First-principles data

ordered Ga0.25Al0.75As0.5Sb0.5 (R3m), Ga_Sb× defect (next to 3 Al and 1 Ga), vs. pure elements, 32 atoms/cell by HSE06 hybrid DFT (remark: doubtful: it includes the strain energy of another functional's geometry) => formation enthalpy 2.0 eV
Ti3N (P6322), neutral Ti interstitial, 24-atom cell, N-rich by PET-OMAD-S (machine-learned potential) => formation enthalpy 4.5 eV
Au3Cu2 (Immm) by SevenNet-0 (machine-learned potential) (remark: doubtful: it relaxed to a cell whose proportions differ from the given one's by over 8%) => compression modulus 133 GPa
(010) PtSbSe surface (Pmn21), t_film = 10.3 Å by GGA-PBEsol => density of states within about 0.2 eV of the Fermi energy 0.709 states/eV per atom
(110) Fe4Pt3Ni surface (P4/mmm), t_film = 3.8 Å by SOGGA => work function φ 5.0 eV
double perovskite Ba2CoReO6, Ta_Re defect, substitution level 1/4 by r²SCAN+rVV10 (remark: not the ground state) => net μ_spin per cell 10 Bohr magnetons, max. atomic spin moment m_s 2.604 Bohr magnetons
(110) MoCu4 surface (I4/mmm), t_film = 3.6 Å by GGA-PBEsol => work function φ 4.6 eV
LaFeSi (P4/nmm) by HSEsol => theoretical energy gap 0.0 eV
HgZn2SSe2 (Pm), neutral Hg-on-S antisite (next to 3 Hg and 1 Zn), 24-atom cell, from the pure elements by AM05 (remark: doubtful: it includes the strain energy of another functional's geometry) => formation enthalpy 2.0 eV
(11-20) ScInSe2 surface (R3m), t_film = 3.8 Å by HSE06 hybrid DFT => ionization energy 5.9 eV
(100) CaAuCuGe2 surface (I-4m2), t_film = 4.2 Å by DFT-LDA (remark: doubtful) => density of states within about 0.2 eV of the Fermi energy 0.431 states/eV per atom
chalcopyrite CdSnP2, Re_Cd defect, substitution level 1/10 by DFT-LDA => theoretical maximum gap around the Fermi energy 0.210 eV, theoretical energy gap between occupied and unoccupied states 0.000 eV [lab value: undoped CdSnP2 (I-42d): band gap 1.17 eV]
FeAu2Ag6 (P-1) by PBEsol+DMFT => theoretical energy gap 0.0 eV
β-WB (Cmcm), Mo substituting for W, 1 in 14 by r2SCAN meta-GGA => a 3.160 Å, cell parameter along the b axis 8.456 Å, c-axis lattice parameter 3.096 Å, doped-site bond distance d_avg, averaged over the 7 nearest neighbours 2.353 Å, atomic volume change ΔΩ/Ω_0 -0.041 %
Sr8Pd5Au (I-4), K_Sr defect (next to 1 Au and 2 Pd), substitution level 1/16 by HSE06 hybrid DFT (remark: doubtful) => substitutional energy 1.0 eV
BaTiO3 (C2221) by GGA-PBEsol => heat of formation -3.2 eV atom⁻¹ [lab value: BaTiO3 (P4mm): formation enthalpy -1659.8 kJ/mol (298 K)]